Task: estimate the G0W0 from r²SCAN result for InGaAl2Sb4 (R3m) (start: r²SCAN).
Answer: smallest direct quasiparticle gap from G0W0 on top of r2SCAN 0.85 eV and energy difference between the lowest direct and fundamental quasiparticle gaps (G₀W₀, r²SCAN starting point) 0.00 eV

Q: What does G0W0 from r²SCAN give for NaNbWO6 (No. 146) (start: r²SCAN)?
A: The smallest direct quasiparticle gap from G0W0 on top of r2SCAN is 3.98 eV and the energy difference between the lowest direct and fundamental quasiparticle gaps (G₀W₀, r²SCAN starting point) is 0.00 eV.

Q: What does G0W0 from r²SCAN give for hexagonal Ge2Sb2Te5 (start: r²SCAN)?
A: The smallest direct quasiparticle gap from G0W0 on top of r2SCAN is 0.63 eV and the energy difference between the lowest direct and fundamental quasiparticle gaps (G₀W₀, r²SCAN starting point) is 0.02 eV.
Experiment gives it an optical gap of 0.5 eV (hexagonal).

Q: What does G0W0 from r²SCAN give for chalcopyrite MgGeP2 (start: r²SCAN)?
A: The smallest direct quasiparticle gap from G0W0 on top of r2SCAN is 2.37 eV and the energy difference between the lowest direct and fundamental quasiparticle gaps (G₀W₀, r²SCAN starting point) is 0.00 eV.
When MgGeP2 (sphalerite, F-43m) is measured, the band gap is 2.0 eV.

Q: What does G0W0 from r²SCAN give for KAlTiO4 (No. 173)?
A: The smallest direct quasiparticle gap from G0W0 on top of r2SCAN is 7.72 eV and the energy difference between the lowest direct and fundamental quasiparticle gaps (G₀W₀, r²SCAN starting point) is 0.00 eV.

Task: estimate the G0W0 from r²SCAN result for orthorhombic perovskite SrHfO3 (No. 62).
Answer: smallest direct quasiparticle gap from G0W0 on top of r2SCAN 6.56 eV and energy difference between the lowest direct and fundamental quasiparticle gaps (G₀W₀, r²SCAN starting point) 0.04 eV
In the lab, SrHfO3 (Pnma) shows a band gap of 6.1 eV (film, spectroscopic ellipsometry).

Task: estimate the G0W0 from r²SCAN result for Cs3Rb(O2)2 (C2) (start: r²SCAN).
Answer: smallest direct quasiparticle gap from G0W0 on top of r2SCAN 4.21 eV and energy difference between the lowest direct and fundamental quasiparticle gaps (G₀W₀, r²SCAN starting point) 0.00 eV

Task: estimate the G0W0 from r²SCAN result for CaGeS2 (No. 11) (start: r²SCAN).
Answer: smallest direct quasiparticle gap from G0W0 on top of r2SCAN 1.96 eV and energy difference between the lowest direct and fundamental quasiparticle gaps (G₀W₀, r²SCAN starting point) 0.00 eV

Q: What does G0W0 from r²SCAN give for Ba2HfS4 (No. 139) (start: r²SCAN)?
A: The smallest direct quasiparticle gap from G0W0 on top of r2SCAN is 2.27 eV and the energy difference between the lowest direct and fundamental quasiparticle gaps (G₀W₀, r²SCAN starting point) is 0.16 eV.

Task: estimate the G0W0 from r²SCAN result for Zn2SnSiSb4 (I-4) (start: r²SCAN).
Answer: smallest direct quasiparticle gap from G0W0 on top of r2SCAN 0.88 eV and energy difference between the lowest direct and fundamental quasiparticle gaps (G₀W₀, r²SCAN starting point) 0.00 eV

Q: What does G0W0 from r²SCAN give for Lu2InGa3O9 (P63cm) (start: r²SCAN)?
A: The smallest direct quasiparticle gap from G0W0 on top of r2SCAN is 4.73 eV and the energy difference between the lowest direct and fundamental quasiparticle gaps (G₀W₀, r²SCAN starting point) is 0.00 eV.

Q: What does G0W0 from r²SCAN give for KNbO2(OH)2 (No. 40)?
A: The smallest direct quasiparticle gap from G0W0 on top of r2SCAN is 4.78 eV and the energy difference between the lowest direct and fundamental quasiparticle gaps (G₀W₀, r²SCAN starting point) is 0.08 eV.